Simulation summary

Within GW (G0W0 from PBE), SnSiC2 (P63mc) (-1.5% uniaxial strain along [0001]) is found to have a calculated energy gap of 1.80 eV.
Within HSE06@PBE, orthorhombic BiSeBr (Pnma) is found to have a calculated energy gap of 2.05 eV. Measurements on it find an optical gap of 1.54 eV (light polarised E perpendicular to c).
Within HSE06@PBE, orthorhombic indium gallium phosphide (In2GaP3) (Imm2) (ε_[010] = -1.6%, uniaxial) is found to have a calculated energy gap of 1.63 eV.
triclinic PtPdS4O10 (P-1) was studied in DFT-LDA, where its calculated energy gap equals 0.36 eV.
zinc-blende InP (+2% (001) biaxial strain) was studied in GW (G0W0 from PBEsol), where its calculated energy gap equals 0.93 eV. In experiments on unstrained InP (F-43m), the band gap is 1.35 eV (300 K).
Within PBE+D3(BJ), orthorhombic SiS2 (Ibam) (ε_[010] = -0.75%, uniaxial) is found to have a calculated energy gap of 2.62 eV.
hexagonal CdPbSSe (P63mc) (-2.25% strain along [0001], no Poisson relaxation) was studied in HSE06 hybrid DFT, where its calculated energy gap equals 1.85 eV.
Within GGA-PBEsol, orthorhombic SiO2 (Pccn) is found to have a calculated energy gap of 5.55 eV. In the lab, SiO2 (phase not stated) shows a band gap of 9.0 eV (300 K).
wurtzite Si0.5Ge0.5 (ε_[0001] = -1.2%, uniaxial) was studied in HSE03, where its calculated energy gap equals 0.73 eV. As measured, Si0.5Ge0.5 (alloy, amorphous) has an optical gap of 1.43 eV (film, hydrogenated a-Si,Ge:H, about 50 at.% Ge, magnetron sputtered, Tauc plot).
LaBiFe2O6 (R32) (spins alternating (0001) planes) was studied in GGA-PBEsol, where its calculated energy gap equals 0.38 eV. In experiments on LaBiFe2O6 (orthorhombic perovskite, Pnma), the band gap is 2.17 eV (ceramic, UV-Vis-NIR diffuse reflectance).
Within GGA-PBEsol, rhombohedral SiC (R-3m) (+1.6% strain along [11-20], no Poisson relaxation) is found to have a calculated energy gap of 0.36 eV. When unstrained SiC (2H, P63mc) is measured, the band gap is 3.3 eV (298 K, indirect, approximate).
monoclinic Nb2Ta2CN3 (C2/m) was studied in GGA-PBEsol, where its calculated energy gap equals 0.00 eV.
cubic perovskite HfPbO3 (optimized from Pm-3m input geometry) was studied in HSE06 hybrid DFT, where its calculated energy gap equals 3.54 eV. Experimentally, HfPbO3 (perovskite, Pbam) has a band gap of 3.4 eV (optical measurement).
Within HSE06 hybrid DFT, rhombohedral lanthanum yttrium aluminum oxide (LaYAl2O6) (R32) is found to have a calculated energy gap of 6.33 eV.
tetragonal lutetium scandium aluminum oxide (Lu2ScAlO6) (P4/mmm) was studied in GGA-PBEsol, where its calculated energy gap equals 2.50 eV.
monoclinic ordered TiGe0.25Si1.75 (C2) (ε_[010] = -1.2%, uniaxial) was studied in GGA-PBEsol, where its calculated energy gap equals 0.00 eV.